Simulation summary

Formula & Space group & Case & Method & Remark & Result & expt. \\
\hline
Sc$_{2}$O$_{3}$ & R-3c & - & PBEsol & - & lowest zone-centre optic mode frequency (negative when imaginary) 205.5 cm-1; relative permittivity ε$_{r}$ (electronic contribution, averaged over directions) 4.827; mean long-wavelength refractive index 2.197; refractive index difference n$_{e}$ − n$_{o}$ -0.083 & Sc2O3 (Ia-3): electronic permittivity 3.96 (square of refractive index), refractive index 1.96 (polycrystal, at 1060 nm) \\
L12 Ni3Pt & Pm-3m & - & PBE & - & density of states within about 0.2 eV of the Fermi energy 1.635 states/eV per atom; Fermi-surface average of v$_{F}$ 2.508 10⁵ m/s; electron spin polarization in an energy window around E$_{F}$ -67.39 %; highest spin moment of any atom 0.719 μ_B & - \\
NiCu$_{2}$O$_{3}$ & P4$_{2}$/mmc & +1.2% strain applied along the [110] axis & PBE & - & V/N 10.9 Å³/atom & - \\
Nb$_{4}$N$_{5}$ & I4/m & under biaxial strain of -4.5% in the (100) plane & PET-MAD-S 1.6 (machine-learned potential) & - & V/N 10.6 Å³/atom & unstrained Nb4N5 (I4/m): volume 11.28 Å³/atom (diffraction) \\
anti-CdCl2-type Cs$_{2}$O & - & under biaxial strain of +2.4% in the (0001) plane & PET-MAD-S 1.6 (machine-learned potential) & doubtful: it relaxed to a cell whose proportions differ from the given one's by over 8% & V/N 33.4 Å³/atom & unstrained Cs2O (R-3m): volume 33.10 Å³/atom (diffraction) \\
PbHf3Se8 & Cmmm & - & PBEsol & - & density of states within about 0.4 eV of the Fermi energy 0.428 states/eV per atom & - \\
Ti$_{2}$FeMnO$_{6}$ & R3 & - & SevenNet-l3i5 (machine-learned potential) & - & elastic tensor component C$_{11}$ 219.1 GPa; elastic tensor component C$_{12}$ 154.7 GPa; elastic tensor component C$_{13}$ 92.38 GPa; elastic tensor component C$_{33}$ 182.6 GPa; elastic tensor component C$_{44}$ 14.67 GPa & - \\
Ga5P2As2Sb & R3m & -1.5% biaxial strain in the (0001) plane & PBE & - & (0001) out-of-plane strain 0.652 % & - \\
rh-In$_{2}$O$_{3}$ & - & +1% biaxial strain in (10-10), no Poisson relaxation & PBE & - & calculated minimum direct band gap 0.892 eV & unstrained In2O3 (bixbyite, Ia-3): optical gap 3.71 eV \\
cubic GaAs & - & +1.6% strain applied along the [110] axis & PBE & without LO-TO splitting & highest Γ-point phonon frequency 250 cm-1 & unstrained GaAs (F-43m): highest zone-centre phonon 267.5 cm⁻¹ (zone-centre TO phonon) \\
CrH$_{2}$ & Fm-3m & - & SevenNet-l3i5 (machine-learned potential) & not the ground state & bulk modulus B$_{0}$ 215 GPa & - \\
Co$_{3}$RuSi$_{4}$ & R3 & - & LDA & - & heat of formation -0.70 eV per atom & - \\
BC2As & Pmm2 & +2% biaxial strain in the (100) plane & PBEsol & - & lowest zone-centre optic mode frequency (negative when imaginary) 343.7 cm-1 & - \\
L12 TiNi3 & Pm-3m & - & PET-OMat-S (machine-learned potential) & - & bulk modulus B$_{0}$ 194 GPa & - \\
alpha-V2O5 & Pmmn & at 2 GPa & PBE+D3(BJ) & - & lowest zone-centre optic mode frequency (negative when imaginary) 65.44 cm-1; relative permittivity ε$_{r}$ (electronic contribution, averaged over directions) 5.902; mean long-wavelength refractive index 2.429 & V2O5 (Pmmn) at ambient pressure: electronic permittivity 4, refractive index 2.42 \\
Al$_{2}$LuScO$_{6}$ & Pmma & - & PET-OMAD-S (machine-learned potential) & - & V/N 9.7 Å³/atom & - \\